First-principles data

Compound; Symmetry; System; measured; Method; Remark; Result
alpha-cristobalite germanium dioxide; P4_12_12, No. 92; under biaxial strain of +1.2% in the (001) plane; unstrained GeO2 (rutile, P42/mnm): band gap = 4.68 eV (10 K, optical absorption); HSE06@PBE; -; calculated minimum direct band gap 5.284 eV
YAlN2; P-6m2, No. 187; -; -; PET-OMat-S (machine-learned potential); without LO-TO splitting; maximum zone-center phonon frequency (no LO-TO splitting) 639 1/cm
MgZn3S4; P3m1, No. 156; -2.4% [0001] uniaxial strain; -; PBEsol; -; "length of lattice vector a 3.859 Å; unit-cell edge length c 12.30 Å; theoretical density 3.651 g/cm³; average nearest-neighbor distance 2.321 Å; d_min(Mg–first shell) 2.380 Å; distance from Mg to its farthest first-shell neighbor 2.425 Å"
SiGe7; Pmm2, No. 25; under biaxial strain of +0.5% in the (001) plane; -; PBE; -; V/N 24 Å^3/atom